Simulation summary

tetragonal silicon(IV) sulfide (I-42d), Zn_Si center, 1 of 8 replaced / HSE06 hybrid DFT / calculated maximum gap around the Fermi energy: 3.333 eV / calculated E_LUMO − E_HOMO: 0.731 eV / total spin moment per cell: 2 μ_B / highest spin moment of any atom: 0.282 μ_B
rhombohedral Na2 O6 Te1 Ti1 (R-3), Ti_Te (q = 0) center, cell size N_atoms = 40 / HSE06 hybrid DFT (remark: doubtful: the run may have ended in a false, metastable or unconverged electronic or spin state) / calculated maximum gap around the Fermi energy: 2.966 eV / calculated E_LUMO − E_HOMO: 0.000 eV / total spin moment per cell: 0.500 μ_B / highest spin moment of any atom: 0.090 μ_B
orthorhombic diantimony trisulfide, vanadium atom occupying a Sb lattice site (3-fold site), doped with 12.5% vanadium / r²SCAN+rVV10 / calculated maximum gap around the Fermi energy: 0.515 eV / calculated E_LUMO − E_HOMO: 0.515 eV [measured: undoped Sb2S3 (orthorhombic, Pnma): band gap 1.7 eV (300 K)]
Br6 Ca2 Pb1, Cl_Br center (next to 1 Ca and 2 Pb) in a sheet, 1 of 18 replaced / r²SCAN+rVV10 / calculated maximum gap around the Fermi energy: 4.053 eV / calculated E_LUMO − E_HOMO: 4.053 eV
monoclinic C2 Ge5 Si7 (C2), C_Ge (q = 0) center (site 3 of 3), cell size N_atoms = 56 / HSE06 hybrid DFT / calculated maximum gap around the Fermi energy: 1.040 eV / calculated E_LUMO − E_HOMO: 1.040 eV
monoclinic Ge2 O8 Ti1 Zr1 (Cm), V_O (q = 0) center (site 2 of 8), cell size N_atoms = 36 / LC-ωPBE / calculated maximum gap around the Fermi energy: 8.317 eV / calculated E_LUMO − E_HOMO: 8.317 eV
hexagonal Mo1 S8 W3 (P-6m2), W_Mo (q = 0) center, cell size N_atoms = 48 / CAM-B3LYP / calculated maximum gap around the Fermi energy: 4.226 eV / calculated E_LUMO − E_HOMO: 4.226 eV [measured: Mo0.25W0.75S2 (alloy, P63/mmc): optical gap 1.9 eV (1 layer, reflectance contrast at room temperature)]
rhombohedral O4 Sc2 Zn1 (R3m), N_O center (site 2 of 4), 1 of 16 replaced / MS-PBEl / calculated maximum gap around the Fermi energy: 3.194 eV / calculated E_LUMO − E_HOMO: 0.000 eV